Simulation summary

We ran DFT-r2SCAN on the neutral sulfur vacancy (V(S)) in NaBa2SrCdAsS3 in R3m, #160 and found that its change of the net moment by a vacancy is 0.00 μB.

When K2Pb2O3 in I213 is calculated with r²SCAN+rVV10, the bulk modulus is 28 GPa.

We ran DFT-r2SCAN on KC6 in P63/mmc and found that its net moment is 0.0 μB per atom.

We ran DFT-HSE06 on CuP2O6 (copper metaphosphate) in P2/c, #13 and found that its calculated band gap is 4.4 eV.

When Nb2WC3 in P-62m, #189 is calculated with DFT-r2SCAN (remark: the magnetic order is undecided), the largest atomic moment is 0.09 μB, the magnetisation is 0.10 T, the size of the spin polarisation at Fermi level is 10 % and the lead of parallel spins over the best other order is 1 meV per magnetic atom.

When CuTiRuO6 in Pna21, #33 is calculated with DFT-r2SCAN, the energy of formation is -1.6 eV per atom.

We ran a learned potential, quasi-harmonic to first order, on a structure that the potential relaxed and DFT didn't on Ti5N4 in I4/m and found that its thermal expansion along c at 300 K by a learned potential is 2.7 10⁻⁶/K.

When anatase-type ZrO2 in I41/amd is calculated with DD-r²SCANH with spin-orbit coupling, the excess of the least direct gap over the band gap by DD-r2SCANH is 0.22 eV.

We ran r²SCAN+rVV10 on Ba3BiAs3 in P213, #198 and found that its net moment is 0.0 μB per atom.

When MnP2O7 in Cmcm, #63 is calculated with r²SCAN+U, the density is 3.15 g/cm³ and the energy above competing phases is 16 meV/atom.

We ran DFT-r2SCAN on Cr2AuB2 in I-4m2, #119 and found that its calculated band gap is 0.0 eV.

In experiments on NiMnO3 (rhombohedral, R-3), the band gap is 2.2 eV (nanostructure, UV-visible absorption). When ilmenite-type NiMnO3 in R-3 is calculated with DFT-HSE06, the calculated band gap is 3.4 eV.

When K10Cd5OTe9(001) in C2/m, #12 is calculated with RPBE (remark: relaxed again to a b axis 6% longer than its try's), the adsorption energy of H by RPBE is -0.48 eV.

We ran HSE06+D3 on Cs2LiGaAs2 in P-4m2, #115 and found that its net moment is 0.0 μB per atom.

When Sn2SbTe in R-3m, #166 is calculated with r²SCAN+rVV10, the bulk modulus is 34 GPa.

When Hf3TaWSi3N(0001) in P-6c2, #188 is calculated with DFT-r2SCAN, the work function is 3.8 eV.

When a (100) slab of BaTa2O6 (barium metatantalate) in Fm-3m, #225 is calculated with DFT-r2SCAN (remark: may be polar), the surface energy is 1.1 J/m².

When V2W in P-3m1 (no spin) is calculated with DFT-r2SCAN, the volume is 14 Å³ per atom.

When Rb3Mg2BrCl6 in P4/mmm, #123 is calculated with r²SCAN+rVV10, the volume is 28 Å³ per atom.

We ran DFT-HSE06 on Al2CS in P-3m1, #164 and found that its calculated band gap is 3.4 eV.

When Bi2MgS4 in C2/m, #12 is calculated with DFT-HSE06, the calculated band gap is 2.4 eV.

When TiSiAs in P4/nmm, #129 is calculated with r²SCAN, Reuss's bound at 300 K, the Reuss bulk modulus at 300 K by r2SCAN is 127.8 GPa.

When Ca2Y2HfSi3O13 in P-1, #2 is calculated with r²SCAN+rVV10, the energy of formation is -3.5 eV per atom.

We ran DFT-r2SCAN on Hg3(BO3)2 in R-3c and found that its net moment is 0.0 μB per atom.

We ran DFT-r2SCAN on ZnBe4S5 in Cmc21 and found that its net moment is 0.0 μB per atom.

Measurements on MoO3 (orthorhombic layered, Pnma) find a band gap of 3.0 eV. We ran G0W0 with spin-orbit coupling on MoO3 (molybdenum trioxide) in Cc, #9 and found that its calculated band gap is 4.2 eV.

When La8PdGe5 in I-4, #82 is calculated with DFT-r2SCAN, the volume is 29 Å³ per atom.

When a neutral Ag vacancy in Ag6VCl8 in Fm-3m (Ag-rich) is calculated with r²SCAN+rVV10, the defect formation energy is -0.2 eV.

When LiNi8Si8Te8 in R-3m, #166 is calculated with DFT-r2SCAN, the calculated band gap is 0.0 eV.

When Zr4W3Re5 in Pm, #6 is calculated with DFT-r2SCAN, the net moment is 0.0 μB per atom.

We ran DFT-HSE06 on Mg2ZnTeS2 in Cmc21, #36 and found that its calculated least direct gap is 3.50 eV and its calculated band gap with spin-orbit coupling is 3.34 eV.

We ran RPBE on LiV6Cu7(001) in C2/m, #12 and found that its adsorption energy of O by RPBE is 0.44 eV, its adsorption energy of CO by RPBE is -0.85 eV and its adsorption energy of O less that of CO by RPBE is 1.29 eV.